DFT results

crystal	space group	functional	remark	bulk modulus [GPa]	experimental value
In3GaN4	R3m, No. 160	CHGNet 0.3.0 (machine-learned potential)	-	107	-
HfVN2	Pmmn, No. 59	MACE-MPA-0 (machine-learned potential)	-	232	-
Mn2SeTe	P-4m2, No. 115	PBE	not the ground state	45	-
YReIr2Si2	Cmmm	PET-OMat-S (machine-learned potential)	-	202	-
Cu3Ge	Pm-3m, No. 221	PET-OMat-S (machine-learned potential)	-	114	-
CoPtPdNi	Cmmm, No. 65	PET-OMat-S (machine-learned potential)	-	180	-
rocksalt BeTe	-	PBE	-	75	BeTe (zinc blende (B3), F-43m): bulk modulus 66.8 GPa (powder, 300 K)
Cs	Im-3m, No. 229	PBE+D3(BJ)	-	2	bulk modulus 2 GPa (measurement temperature between 1 and 300 K)